monoclinic Pb2VF8 (No. 12) by r2SCAN+U => electron effective mass 43.00 m_e
monoclinic C13H9NO2 (No. 4) by r2SCAN+rVV10 => electron effective mass 8.40 m_e
monoclinic Cd5ZnO6 (No. 12) by r²SCAN => electron effective mass 0.16 m_e [experimental value: Cd5ZnO6 (alloy, Fm-3m): electron mass = 0.17 m_e (film, 100 nm, ARPES)]
monoclinic U2(PO4)3 (No. 9) by r2SCAN+U => electron effective mass 4.10 m_e
monoclinic La2MgTiO6 (No. 12) by r²SCAN => electron effective mass 2.50 m_e
monoclinic C7H6Cl4N2O2 (No. 9) by r2SCAN+rVV10 => electron effective mass 5.10 m_e
CuCdVO4 (Cmcm) by r²SCAN => electron effective mass 7.70 m_e
orthorhombic FrTlCuF6 (No. 74) by r²SCAN => electron effective mass 1.70 m_e
Cs2ZnSnCl6 (Fm-3m) by r2SCAN+rVV10 => electron effective mass 0.33 m_e
KCuC2 (P42/mmc) by r²SCAN => electron effective mass 0.43 m_e
monoclinic C4H8N10O6 (No. 14) by r2SCAN+rVV10 => electron effective mass 14.00 m_e
hexagonal SrTa4O11 (No. 182) by r²SCAN => electron effective mass 2.80 m_e
orthorhombic ordered CsAuSe0.5S0.5 (No. 38) by r2SCAN+rVV10 => electron effective mass 0.47 m_e
triclinic PuHCl4 (No. 2) by r2SCAN+rVV10 => electron effective mass 33.00 m_e
monoclinic CrRhBr6 (No. 5) by r2SCAN+U+rVV10 => electron effective mass 2.10 m_e
KSr3RhO6 (R-3c) by r²SCAN => electron effective mass 9.40 m_e